Task: estimate the LDA result for AlBiFe2O6 (space group R3).
Answer: net magnetic moment μ 0.0 μ_B/atom

Q: What does r²SCAN give for a sheet of Zr3S2Se4 (remark: doubtful)?
A: The CBM depth below vacuum is 5.1 eV.

Q: What does r²SCAN give for Cd2Cl3Br (space group P-6m2)?
A: The mean atomic volume is 31 Å3/atom.

Q: What does PBEsol give for K2ClBr (space group R-3m) (+0.5% equibiaxial strain in (0001)) (remark: without LO-TO splitting)?
A: The maximum zone-center phonon frequency (no LO-TO splitting) is 147 cm⁻¹.

Task: estimate the rSCAN result for RuSi (space group P-6m2).
Answer: mean atomic volume 13 Å3/atom

Q: What does PBE give for CoVO4 (space group Cmmm) (-1% equibiaxial strain in (100))?
A: The density of states within about 0.2 eV of the Fermi energy is 0.502 states/eV per atom, the elastic strain energy is 3.706 meV/atom and the average in-plane stress (tensile positive) is -6.065 GPa.

Task: estimate the revPBE result for YScIn2N4 (space group P4/mmm) (remark: doubtful: the gap is so narrow that the bands may be crossed or inverted).
Answer: theoretical E_g^dir 0.251 eV

Task: estimate the PBEsol result for In2Ag3Sn2 (space group C2/m).
Answer: density of states within about 0.2 eV of the Fermi energy 0.347 states/eV per atom

Task: estimate the PBE result for Mn2CoCuGe2 (space group P-6m2).
Answer: theoretical band gap E_g 0.0 eV

Task: estimate the r²SCAN result for TiO2 (space group P3221) (+2.4% biaxial (11-20) strain at constant perpendicular cell length) (remark: doubtful).
Answer: directional harmonic mean hole mass ⟨1/m_h*⟩⁻¹ 1.749 m_0
In the lab, unstrained TiO2 (anatase, I41/amd) shows a hole mass of 0.8 m_e (298 K).

Q: What does r²SCAN give for PdNi3 (space group Cmmm) (+1% uniaxial strain along [001]) (remark: doubtful)?
A: The ⟨v_F⟩ is 3.282 10⁵ m/s.

Q: What does r²SCAN give for SnGe2O6 (space group C222) (under 8 GPa pressure) (remark: doubtful)?
A: The directional harmonic mean hole mass ⟨1/m_h*⟩⁻¹ is 1.618 m_0.

Task: estimate the PBE result for AlB5N6 (space group P3m1) (+1% uniaxial strain parallel to [1-100]).
Answer: elastic strain energy 1.321 meV/atom and uniaxial stress σ (positive in tension) 6.622 GPa

Q: What does PBEsol give for GaAl3P2As2 (space group P3m1) (remark: doubtful)?
A: The conduction-band effective mass is 0.30 m_0.

Task: estimate the PBE+D3(BJ) result for AuIn (space group Pm-3m).
Answer: mean atomic volume 20 Å3/atom

Task: estimate the HSE06@PBE result for Hg3Bi2S2Cl8 (space group C2/m).
Answer: theoretical E_g^dir 4.124 eV
When it is measured, the band gap is 3.26 eV (optical measurement).